DFT results

When In on the Pb site (site 2 of 2) in Pb2SnTiO6 (R3m) (substituted fraction x = 1/6) is calculated with PBE0 (remark: doubtful: the moment doesn't fit the electron count, so bands are partly filled on this k-mesh), the calculated widest DOS gap near the Fermi level EF is 0.772 eV, the calculated gap between the highest occupied and lowest unoccupied levels is 0.000 eV, the cell spin magnetic moment is 0.778 Bohr magnetons and the maximum spin magnetic moment on a single atom is 0.379 Bohr magnetons. We ran PBEsol on Mg3Zn3S2Se3Te (Pm) and found that its volume per atom is 24.0 A^3/atom. When a 2D sheet of Sn3GeO4 (I4mm) (layer count 2) is calculated with TPSS, the calculated E_gap is 1.33 eV. We ran r2SCAN on the (010) surface of monoclinic ZrO2 (P21/c) (7.9 Å film) (remark: doubtful: it includes the strain energy of another functional's geometry) and found that its surface energy per unit area is 2.52 J/m2. Experimentally, ZrO2 (monoclinic, P21/c) has a mean surface energy of 2.9 J/m² (surface enthalpy, hydrated surface, averaged over facets, calorimetry on nanoparticles). When the (0001) surface of Ti3Pb (P63/mmc) (7.1 Å film) is calculated with SevenNet-0 (machine-learned potential), the surface energy per unit area is 1.20 J/m2. When a (10-10)-oriented slab of TiMoN2 (thickness ≈ 7 Å, As substituted for the outermost N) is calculated with r2SCAN, the DOS near EF (about ±0.2 eV) is 0.601 states/eV per atom. When the (100) surface of GaAl2N3 (Cmc21) (9.4 Å film) is calculated with PBEsol, the calculated minimum direct energy gap is 2.639 eV. In experiments on GaAl2N3 (alloy, P63mc), the band gap is 4.87 eV (film, optical transmittance and reflectance). We ran LDA on RbFeCl3 (P63/mmc) and found that its net magnetization is 0.80 μB per atom. We ran PBEsol on the CdSiBi2(110) surface (I-42d) (11.5 Å thin film) and found that its ionization energy is 4.26 eV. We ran rigid-ion Morse (force field) on Ba3SrSn4O12 (Im-3m) and found that its polycrystalline transverse sound velocity is 3.623 km s⁻¹ and its Debye temperature from elastic constants is 498.2 K. We ran PBE+D3(BJ) on InS (indium monosulfide) (C2/m) and found that its mean interlayer spacing ⟨d⟩ is 3.962 Å. When a neutral Si vacancy (site 2 of 2) in SnSi3O8 (Cmmm) (24-atom cell) is calculated with r2SCAN, the cell spin magnetic moment is 4.001 Bohr magnetons and the maximum spin magnetic moment on a single atom is 0.568 Bohr magnetons. When NbGe2 (P6222) is calculated with LDA, the DOS near EF (about ±0.4 eV) is 0.359 states/eV per atom. We ran PBE on LiPbOI (C2/m) and found that its volume per atom is 26.3 A^3/atom. When Pt2Ni3 (C2/m) is calculated with PBEsol, the unit-cell parameter a is 8.120 Å, the cell parameter along the b axis is 3.686 Å, the c lattice constant is 5.758 Å, the ρ is 15.18 g cm⁻³, the nearest-neighbor distance averaged over all atoms is 2.535 Å and the conventional unit-cell parameter β is 134.0 °. When FeCuCo2Mn2Ni2 (P4mm) is calculated with PBEsol, the net magnetization is 1.64 μB per atom.